Simulation summary

| Formula | Symmetry | Case | Method | Remark | Result | experiment |
|---|---|---|---|---|---|---|
| hexagonal Co3GeSi2Ti3 | P-6 | - | WC | - | electronic density of states near the Fermi level (within about 0.4 eV) 0.773 states/eV per atom; spin polarisation in the vicinity of the Fermi level 1.00 %; largest local spin magnetic moment μ_spin 0.046 Bohr magnetons | - |
| TiAuAg2 | P4/mmm | (110) surface, 4.8 Å film | DFT (PBE) | - | magnetization M 0.36 μB per atom | - |
| monoclinic Hf2S4Se2Zr | C2/m | 2D sheet, 2-layer-thick film | PBE+D3(BJ) | - | ⟨d_NN⟩ 2.570 Å; thickness between the outermost atoms 9.155 Å; average spacing between adjacent layers 5.912 Å | - |
| orthorhombic GeHfO8Si2 | Pmm2 | neutral germanium antisite on the silicon site (Ge_Si) (site 2 of 4), 24 atoms per supercell, pure elements as reference | DFT (PBEsol) | - | ΔE_f 3.30 eV | - |
| L21 Au2InLu | - | - | DFT (PBE) | - | formation energy per atom -0.67 eV/atom | - |
| trigonal Ga2SSe | P3m1 | 2D sheet, 3-layer-thick film | PBE+D3(BJ) | - | directional harmonic mean hole mass ⟨1/m_h*⟩⁻¹ 2.990 m0 | - |
| (100) tetragonal CoNi2Si6 surface | I4/mmm | 5.7-Å-thick slab | DFT (PBEsol) | - | ⟨d_NN⟩ 2.299 Å; slab thickness d between the centres of the outermost atoms 3.908 Å; minimum distance between any two atoms 2.265 Å | - |
| (110) tetragonal NbRu2Ti surface | P4/mmm | 8.6-Å-thick slab | DFT (PBEsol) | doubtful | electronic density of states near the Fermi level (within about 0.2 eV) 0.767 states/eV per atom | - |
| (100) tetragonal AlAsGa2P2 surface | I-4m2 | 7.8-Å-thick slab | revPBE | doubtful: it includes the strain energy of another functional's geometry | surface energy per unit area 0.62 J/m2 | - |
| InGaPAs | Cm | (010) surface, 8.2 Å film | r2SCAN meta-GGA | - | surface energy per unit area 0.55 J/m2 | - |
| rhombohedral MgO6Sn2Zn | R3 | aluminum at the tin position (Al_Sn) (site 2 of 2), substituted fraction x = 1/8 | DFT (PBEsol) | - | net spin magnetization integrated over the cell 1 Bohr magnetons; largest local spin magnetic moment μ_spin 0.157 Bohr magnetons | - |
| (110) rock-salt lead monoselenide surface | Fm-3m | 13.1-Å-thick slab | DFT-LDA | - | ionization potential 4.80 eV | - |
| (11-20) rhombohedral Al3As3Ga2Sb2 surface | R3m | 8.3-Å-thick slab | revPBE+D3(BJ) | - | electron affinity (EA) 4.00 eV | - |
| orthorhombic GeHfTe4 | Cmc21 | - | DFT (PBE) | - | calculated direct gap E_g,dir 0.527 eV | - |
| Pt4Tl2P3I3 | P3m1 | - | r2SCAN meta-GGA | doubtful: it includes the strain energy of another functional's geometry | formation energy per atom -0.29 eV/atom | - |
| CdInAlO4 | R3m | (11-20) surface, 5.0 Å film | DFT (PBEsol) | - | surface energy per unit area 1.09 J/m2 | - |
| monoclinic NbS4Ta | P2/m | 2D sheet, 2-layer-thick film | PBE+D3(BJ) | - | cleavage energy E_cl 0.61 J/m2 | - |
| Fe3Si | Fm-3m | (110) surface, 4.0 Å film | DFT (PBE) | - | ⟨d_NN⟩ 2.404 Å; slab thickness d between the centres of the outermost atoms 2.332 Å; minimum distance between any two atoms 2.397 Å | - |
| (11-20) rhombohedral AlInO4Zn surface | R3m | 8.2-Å-thick slab | WC | doubtful: it includes the strain energy of another functional's geometry | surface energy per unit area 1.36 J/m2 | - |
| In3GaP2As2 | Cm | (010) surface, 6.2 Å film | HSE06@PBE | - | calculated direct gap E_g,dir 1.387 eV | - |
| (100) orthorhombic O4TiW surface | Imm2 | 8.0-Å-thick slab | DFT (PBEsol) | - | electron affinity (EA) 3.32 eV | - |
| (100) monoclinic CoFe4 surface | C2/m | 17.1-Å-thick slab | DFT (PBEsol) | - | work function 4.26 eV | - |
| cubic AgAl3 | Pm-3m | - | DFT (PBEsol) | - | electronic density of states near the Fermi level (within about 0.4 eV) 0.358 states/eV per atom | - |
| β-indium(II) selenide | - | 2D sheet, 2-layer-thick film | HSE06@PBE | - | electron affinity (EA) 4.37 eV | InSe (layered, R3m): electron affinity 4.45 eV (few layers) |
| orthorhombic MoSi4W | Cmmm | neutral molybdenum monovacancy (V_Mo), 36 atoms per supercell, pure elements as reference | SevenNet-l3i5 (machine-learned potential) | - | ΔE_f 3.12 eV | - |
| tetragonal Mg3S2Se | I-4m2 | - | DFT-LDA | - | calculated largest E_g near the Fermi energy 2.875 eV; calculated highest occupied to lowest unoccupied eigenvalue gap 2.875 eV | - |
| MgZnO2 | R-3m | (11-20) surface, 6.0 Å film | DFT (PBE) | - | calculated direct gap E_g,dir 1.155 eV | MgZnO2 (alloy, P63mc): band gap 4.5 eV (film) |
| orthorhombic HgMg2SeTe3Zn | Aem2 | - | mBJ | - | electron effective mass 0.19 m0 | - |
| monoclinic Lu2NbO8Ta | P2 | neutral niobium antisite on the lutetium site (Nb_Lu) (site 2 of 2), 24 atoms per supercell, pure elements as reference | PET-OMat-S (machine-learned potential) | - | ΔE_f 5.36 eV | - |
| (010) orthorhombic CNTi2 surface | Pmmn | 6.4-Å-thick slab | PET-OMAD-S (machine-learned potential) | - | surface energy per unit area 1.76 J/m2 | - |
| hexagonal hafnium(IV) telluride (HfTe2) | P63mc | - | DFT-LDA | doubtful: it includes the strain energy of another functional's geometry | formation energy per atom -0.80 eV/atom | - |
| hexagonal titanium(III) nitride (TiN) | P63/mmc | oxygen at the nitrogen position (O_N), substituted fraction x = 1/18 | DFT (PBEsol) | - | substitutional energy -1.85 eV | - |